| Crystal | Symmetry | Case | Theory | Remark | Result | experiment |
|---|---|---|---|---|---|---|
| ScPdAg4 | F-43m | - | DFT-PBEsol | - | bulk modulus B0 120 GPa | - |
| tetragonal Cu2ZnI4 | I-42m, No. 121 | - | DFT-r2SCAN | - | computed Eg (direct) 2.132 eV | Cu2ZnI4 (I-42m): band gap 3.1 eV (film, optical absorption) |
| hexagonal LaC8 | P6/mmm, No. 191 | - | MACE-MPA-0 (machine-learned potential) | - | volume per atom 11.5 Å³ per atom | - |
| ScTiO | P4/nmm | - | MACE-MPA-0 (machine-learned potential) | without LO-TO splitting | maximum zone-center phonon frequency (no LO-TO splitting) 379 1/cm | - |
| tetragonal NaAlS2 | P-4m2, No. 115 | - | GAM | doubtful | reciprocal of the direction-averaged inverse hole effective mass 1.601 m₀ | - |
| orthorhombic WTiSi | Pmmn, No. 59 | with the lattice vectors of WMoSi | HISS+SOC | - | density of electronic states g(E) within roughly 0.2 eV on either side of the Fermi level 0.316 states/eV per atom | - |
| cubic GaSb | - | applied [001]–[110] shear of +1.2% | DFT-HSE06 | - | computed energy band gap 0.77 eV | unstrained GaSb (zincblende, F-43m): band gap 0.75 eV (300 K, direct) |
| 1T-SnSe2 | P-3m1 | +1.12% shear strain between [11-20] and [0001] | HSE06+D3 | - | lowest optical-branch frequency at the BZ center (negative for an imaginary mode) 117.9 1/cm | - |
| RbKLi2S2 | P4mm | - | GAM | - | computed Eg (direct) 2.894 eV | - |
| cubic Zr2VMo | Fm-3m, No. 225 | - | DFT-r2SCAN | not the ground state | lowest optical-branch frequency at the BZ center (negative for an imaginary mode) 137.8 1/cm | - |
| cubic ordered InAs0.25P0.75 | Pm-3m, No. 221 | +2% axial strain along [110] at fixed cross-section | DFT-r2SCAN | - | density of electronic states g(E) within roughly 0.2 eV on either side of the Fermi level 0.572 states/eV per atom; E_strained − E_unstrained 3.478 meV/atom; applied uniaxial stress (σ > 0 for tension) 2.513 GPa | - |
| delafossite ScCuO2 | R-3m, No. 166 | -2.4% axial strain along [1-100] at fixed cross-section | r2SCAN+D3(BJ)-ATM | - | static εr 11.9 | - |
| LaIrGe | P63/mmc | - | DFT-HSE06 | - | computed energy band gap 0.00 eV | LaIrGe (tI12 (LaPtSi), I41md): band gap 0 eV (a metal, no gap) |
| trigonal NiPd2In3 | P-3m1, No. 164 | - | DFT-PBEsol | - | volume per atom 16.5 Å³ per atom | - |
| tetragonal KCl2 | I4/mmm, No. 139 | - | r2SCAN+D4 | without LO-TO splitting | maximum zone-center phonon frequency (no LO-TO splitting) 374 1/cm | - |
| hexagonal LaIrZn | P-6m2, No. 187 | - | DFT-r2SCAN | - | volume per atom 22.0 Å³ per atom | - |
| monoclinic CdHg2In3Sb3S3 | Cm, No. 8 | - | DFT-HSE06 | - | volume per atom 31.4 Å³ per atom | - |
| Ti2InN | R3m | - | DFT-PBEsol | - | volume per atom 14.0 Å³ per atom | - |
| monoclinic Ga3AlNSb2As | Pm, No. 6 | - | r2SCAN+D4 | - | density of electronic states g(E) within roughly 0.4 eV on either side of the Fermi level 0.100 states/eV per atom; Ga3AlNAs3–Ga3AlNSb3 mixing energy (Pm endmembers as reference) -5.052 meV/atom | - |
| Sr2AlNbO6 | Fm-3m | - | DD-r2SCANH | - | computed Eg (direct) 5.484 eV | - |
| trigonal LiCaScF6 | P3, No. 143 | - | DFT-r2SCAN | - | static εr 14.7 | - |
| cubic Y2Sc6C | Fm-3m, No. 225 | - | DFT-PBEsol | - | bulk modulus B0 50 GPa | - |
| cubic Ba2TiMnO6 | Fm-3m, No. 225 | - | r2SCAN+rVV10 | not the ground state | net spin moment 0.30 μ_B/atom | - |
| orthorhombic BaCO3 | Imm2, No. 44 | - | vdW-DF-C09 | - | E_f -2.49 eV/atom | BaCO3 (witherite, Pnma): formation enthalpy -1218.8 kJ/mol (298.15 K) |
| CaMgZnWO6 | R3 | - | DFT-r2SCAN | - | highest zone-center phonon frequency of the computed cell 793.8 1/cm; CaZn2WO6–CaMg2WO6 mixing energy (R3 endmembers as reference) 9.262 meV/atom | - |
| Pb5SnS5Te | P3m1 | - | DFT-PBEsol | - | volume per atom 27.1 Å³ per atom | - |
| cristobalite-type PNO | I2_12_12_1, No. 24 | ε_[100] = -0.8%, uniaxial | DFT-r2SCAN | - | lowest optical-branch frequency at the BZ center (negative for an imaginary mode) 231.9 1/cm; mean electronic dielectric constant ε∞ 3.054; orientationally averaged refractive index in the long-wavelength limit 1.748 | - |
| tetragonal LaCr2Si2C | P4/mmm, No. 123 | - | DFT-r2SCAN | - | density of electronic states g(E) within roughly 0.4 eV on either side of the Fermi level 0.633 states/eV per atom | - |
| monoclinic ordered Cs0.5Rb0.5KAuSb | Pm, No. 6 | ε_biax = -0.5% in the (001) plane | DFT-r2SCAN | without LO-TO splitting | maximum zone-center phonon frequency (no LO-TO splitting) 176 1/cm | - |
| rhombohedral CdHfN2 | R-3m, No. 166 | ε_biax = -1.6% in the (0001) plane | DFT-HSE06 | - | computed energy band gap 2.86 eV | - |
| orthorhombic PNO2F6 | Cmmm, No. 65 | - | SevenNet-0+D3(BJ) (machine-learned potential) | - | lowest optical-branch frequency at the BZ center (negative for an imaginary mode) 45.54 1/cm | - |
| orthorhombic CoB | Pnma, No. 62 | - | WC | - | computed energy band gap 0.00 eV | band gap 0 eV (a metal, no gap) |